[r²SCAN] TaW, (100) film, about 8 Å thick, with Nb for the outermost Ta: near-Fermi-level density of states (DOS, window half-width ≈ 0.2 eV) = 1.019 states/eV per atom
[GGA-PBEsol] clinoenstatite-type magnesium metagermanate (001), 10.2 Å film: calculated energy gap = 2.47 eV; vs lab value: bulk MgGeO3 (Pbca): optical gap 5.68 eV (polycrystal, 295 K, diffuse reflectance)
[LDA] γ-GaSe (R3m), sheet, 3 layers: E_vac − E_VBM = 5.53 eV; vs lab value: GaSe (phase not stated): ionisation energy 5.4 eV
[GGA-PBEsol] Al4As3Bi (P3m1), neutral As vacancy (site 1 of 3), 32-atom cell (remark: doubtful: the moment doesn't fit the electron count, so bands are partly filled on this k-mesh): calculated highest occupied to lowest unoccupied eigenvalue gap = 0.000 eV